Simulation summary

compound	space group	case	functional	remark	result	measured
TaSi2	-	(0001) film, about 9 Å thick, with Hf for the outermost Ta	GGA-PBEsol	-	mean distance to the nearest neighbour 2.595 Å; height between the outermost atoms 6.832 Å; distance from a replaced site to the nearest atom of the rest of the film 2.671 Å	-
GaAlN2	P3m1	neutral Al interstitial, 36-atom cell	HSE06@PBE	-	calculated widest gap near the Fermi level 1.651 eV; calculated gap between filled and empty levels 1.064 eV; net spin moment of the cell 1 μB; largest spin moment on one atom 0.158 μB	-
Sb2Ge3O9	P63/m	-	r²SCAN+D3(BJ)	-	volume 14.8 Å³ per atom	volume = 14.83 Å³/atom (diffraction)
In$_{5}$GaAl$_{2}$P$_{8}$	Fmm2	-	GGA-PBEsol	-	mean distance from Ga to its 4 nearest neighbours 2.391 Å	-
molybdenum phosphide (MoP)	P3m1	neutral interstitial phosphorus (P$_{\mathrm{i}}$), 36-atom host supercell, Mo-rich regime	PET-OMAD-S (machine-learned potential)	-	formation energy 6.13 eV	-
CsCl-type RbI	Pm-3m	S substituting for I, 1 in 16	GGA-PBE	-	calculated widest gap near the Fermi level 2.933 eV; calculated gap between filled and empty levels 0.000 eV	undoped RbI (NaCl structure, Fm-3m): band gap = 6.15 eV
Ga$_{3}$As$_{2}$Sb	Cm	neutral arsenic-on-antimony antisite (As$_{\mathrm{Sb}}$), 30-atom cell, chemical potentials of the pure elements	GGA-PBE	-	formation energy -0.38 eV	-
ferroelectric LiNbO3	R3c	neutral Nb-on-Li antisite, 40-atom cell	GGA-PBE	-	mean outward shift of the defect site's first shell of neighbours -0.001 Å; largest shift of a host atom 0.158 Å	-
ZrTa$_{2}$C$_{3}$	P-3m1	nitrogen atom occupying a carbon lattice site (N$_{\mathrm{C}}$) (site 2 of 4), 1/18 substitution	SCAN	-	density of states within about 0.4 eV of the Fermi level 0.266 states/eV per atom	-
sodium yttrium sulfide (NaYS$_{2}$)	R-3m	magnesium atom occupying a sodium lattice site (Mg$_{\mathrm{Na}}$), 1/7 substitution	PET-MAD-S 1.6 (machine-learned potential)	-	substitution energy 0.55 eV	-
ordered PbS$_{0.8}$Se$_{0.2}$(100) surface	Immm	8.6 Å slab	r²SCAN	doubtful: it includes the strain energy of another functional's geometry	surface energy 0.31 J/m²	-
thorium tetrachloride (ThCl$_{4}$)	I4$_{1}$/amd	(110)-oriented surface, 17.9 Å slab	GGA-PBEsol	-	electron affinity 4.48 eV	-
LaH2F	P6/mmm	-	PET-OMat-S (machine-learned potential)	-	volume 17.7 Å³ per atom	-
tantalum pentoxide (Ta$_{2}$O$_{5}$)	Cmmm	-	GGA-PBE	-	formation energy -2.85 eV per atom	Ta2O5 (β, orthorhombic): formation enthalpy = -2045.3 kJ/mol, or -3.0283 eV/atom
HgZn$_{7}$S$_{6}$Te$_{2}$	P3m1	neutral sulfur vacancy defect (v$_{\mathrm{S}}$) (site 3 of 6), 48-atom cell, chemical potentials of the pure elements	GGA-PBEsol	-	formation energy 1.29 eV	-
beta-indium monoselenide	-	sheet, 2-layer stack	PBE+D3(BJ)	-	calculated band gap 1.12 eV	InSe (P63/mmc): band gap = 1.34 eV (as the energy of the lowest free exciton, at 17 K, by optical absorption, on a single crystal)